Crystal & Space group & System & Theory & Cell volume per atom [Å³ per atom] & lab value \\
\hline
InGaAsSb & P4/mmm & P = 1.5 GPa & r²SCAN & 23 & - \\
Cs2RuCl5Br & I4mm & - & r²SCAN & 31 & - \\
Y$_{12}$AlSn$_{3}$ & P4/mmm & - & SevenNet-0 (machine-learned potential) & 28 & - \\
KAlS$_{2}$ & C2 & - & r²SCAN & 30 & - \\
Ta$_{2}$AuAl & I4/mmm & - & PBEsol & 17 & - \\
SbS & P$\bar{3}$m1 & (0001) in-plane biaxial strain of -0.5% & r2SCAN+D4 & 26 & - \\
Ru6CoNi3 & P4mm & -3.6% biaxial strain in the (001) plane & PBEsol & 12 & - \\
PbSnO$_{3}$ & P4/mbm & - & rSCAN & 13 & PbSnO3 (Fd-3m): volume = 15.39 Å³/atom (diffraction) \\